At the DFT-PBEsol level, B20 MnSi (P213) (-1% biaxial strain in the (001) plane) shows a net magnetic moment μ of 0.48 μB/atom. Measurements on unstrained MnSi (P213) find a saturation moment per atom of 0.2 μB (magnetization measurement).

According to HSEsol, rhombohedral LuFe2O4 (R-3m) (antiferromagnetic order between adjacent (10-10) planes) has a net magnetic moment μ of 0.00 μB/atom. Measurements on LuFe2O4 (R-3m) find a net moment of 0.414 μB/atom (a saturated moment, from the magnetisation).